Simulation summary

| compound | space group | method | result | measured |
|---|---|---|---|---|
| ZrNa2Ge2O7 | P-1 | r²SCAN | dNN(Ge–O) 1.72 angstrom; dNN(Zr–O) 2.05 angstrom; dNN(Na–O) 2.32 angstrom | - |
| PaScK2Se4 | P2/m | r2SCAN+rVV10 | electric field gradient Vzz at Sc -0.36 ×10²¹ V/m²; scandium electric field gradient (EFG) asymmetry parameter 0.23; unsigned quadrupole coupling constant (QCC) of Sc 1.93 MHz; position of the highest-frequency peak in the scandium NQR spectrum 0.412 MHz | - |
| Cs3RbAu2As2 | Pm | r2SCAN+rVV10 | formation enthalpy -0.61 eV atom⁻¹ | - |
| NpSr2CsO5 | Immm | r²SCAN | b-axis hole effective mass 30 m_e | - |
| Rb2ScSi4O10F | I4/m | r²SCAN | rate of change of the band gap with pressure 47.1 meV/GPa; calculated V(dE_g/dV) -3.76 eV; calculated volume deformation potential of the minimum direct band gap -4.05 eV; B 79.9 GPa | - |
| AuHgNaS2 | Pccm | r2SCAN+rVV10 | energy spacing of the two uppermost valence bands 0.11 eV | - |
| FrAsH | C2/m | r2SCAN+rVV10 | formation enthalpy -0.38 eV atom⁻¹ | - |
| ScCaAs | I4/mmm | r²SCAN | Sc local moment 0.45 μ_B | - |
| ZnMn4GeN2 | P-6m2 | r²SCAN | per-atom electron population of the occupied Mn(3d) states 5.5; band center ε_3d − EF of occupied Mn states -3.39 eV; per-atom electron population of the occupied Zn(3d) states 10; band center ε_3d − EF of occupied Zn states -7.46 eV; per-atom electron population of the occupied Ge(4s) states 1.6; band center ε_4s − EF of occupied Ge states -9.12 eV | - |
| Al2Ba3As4 | C2/c | r2SCAN+rVV10 | E_above_hull 10 meV atom⁻¹; cohesion energy 4.11 eV atom⁻¹; ρ 4.75 g/cm^3 | Al2Ba3As4 (orthorhombic): density = 4.909 g/cm³ (200 K, from X-ray cell) |
| CaLiSb | Pnma | r²SCAN | C11 85.2 GPa; C12 20.3 GPa; C13 11.2 GPa; C22 87.8 GPa; C23 32.6 GPa; C33 53.2 GPa | - |
| Rh2BaGe4S6 | Pbca | r²SCAN | mean atomic volume 20.0 Å^3/atom | volume = 19.70 Å³/atom (293 K, diffraction) |
| Ti2Pd3Au4 | C2/m | r²SCAN | mean Bader basin volume V_Bader of Ti 9.8 Å3; mean Bader basin volume V_Bader of Pd 16.4 Å3; mean Bader basin volume V_Bader of Au 18.7 Å3 | - |
| In4CeNaS8 | R3m | r2SCAN+rVV10 | mean atomic volume 24.5 Å^3/atom | - |
| Fe4TaTi | F-43m | r2SCAN + spin-orbit coupling | titanium orbital moment m_orb for S ∥ a -0.037 μ_B; tantalum orbital moment m_orb for S ∥ a -0.011 μ_B; iron orbital moment m_orb for S ∥ a 0.048 μ_B | - |
| BiRh8Y3 | R3m | r²SCAN | formation enthalpy -0.59 eV atom⁻¹ | - |